Computed values

Formula  Symmetry  System  Method  Cell volume per atom [A^3/atom]  experiment
Sc2GaN3  I4/mmm  -  GGA-PBEsol  11  -
NaTlO2  R-3m  -  GGA-PBEsol  13  -
ZnCS3  R-3c  -  r²SCAN  17  -
antifluorite Li2Se  -  -  GGA-PBEsol  17  volume 18.05 Å³/atom (diffraction)
W2VN3  P-6m2  -  PET-OMat-S (machine-learned potential)  10  -
ZrWC2  P-6m2  -  LDA  11  -
AgAuI2  I4/mcm  -  GGA-PBEsol  26  -
half-Heusler HfPtGe  F-43m  -  LDA  19  -
TaNbC2  P-6m2  -  GGA-PBEsol  13  -
bcc V  -  -  GGA-PBE  13  volume 13.88 Å³/atom (diffraction)
luzonite-type InGa3P4  -  -  LAK  22  -
TiTaRu2  P4/mmm  -  MACE-MPA-0 (machine-learned potential)  15  -
hcp Ag  P63/mmc  at 1.5 GPa  PET-OMat-S (machine-learned potential)  18  Ag (P63/mmc) at ambient pressure: volume 17.81 Å³/atom (diffraction)
MgZnO2  R-3m  +4.5% biaxial strain in the (0001) plane  LDA  10  -
C  R-3m  -  rev-vdW-DF2  9  C (Fd-3m): volume 5.67 Å³/atom (313 K, diffraction)
3C-SiC  -  -  PET-MAD-S 1.6 (machine-learned potential)  10  volume 10.35 Å³/atom (diffraction)
CsCl-type TiRe  -  -  PET-OMAD-S (machine-learned potential)  15  volume 15.16 Å³/atom (diffraction)
LiBSiO4  I-4  at p = 5 GPa  PET-OMat-S (machine-learned potential)  9  LiBSiO4 (I-4) at ambient pressure: volume 9.29 Å³/atom (diffraction)
GaP  -  under biaxial strain of -1.5% in the (001) plane  rSCAN  20  unstrained GaP (F-43m): volume 20.24 Å³/atom (diffraction)
B3N2As  I-4m2  under biaxial strain of -0.8% in the (001) plane  GFN1-xTB (tight binding)  8  -
zinc-blende GaAs  F-43m  -  PET-OMAD-S (machine-learned potential)  23  volume 22.59 Å³/atom (diffraction)
Ti2In  I4/mmm  -  GGA-PBEsol  18  -
TiVC2  P4/mmm  -  PET-OMat-S (machine-learned potential)  10  -
NaCl-type CaS  -  -  PBE+D4  23  volume 23.03 Å³/atom (diffraction)
SnSi3  P-4m2  under biaxial strain of -0.75% in the (001) plane  GGA-PBE  24  -
InAlO3  R3m  -  GGA-PBE  11  -
O3-NaScO2  R-3m  -  r²SCAN  12  volume 11.77 Å³/atom (diffraction)
CaMg2Sb2  P-3m1  -  PBEsol+D3(BJ)  26  volume 28.51 Å³/atom (diffraction)
TiSiC2  P3m1  +0.75% uniaxial strain along [11-20]  PET-MAD-S 1.6 (machine-learned potential)  12  -
KTaO3  Pm-3m  -  CHGNet 0.3.0 (machine-learned potential)  13  volume 12.69 Å³/atom (298 K, diffraction)
B2 ScPt  Pm-3m  -  GGA-PBE  18  volume 17.45 Å³/atom (diffraction)
alpha-TiAu  -  -  GGA-PBE  17  TiAu (Pm-3m): volume 17.23 Å³/atom (diffraction)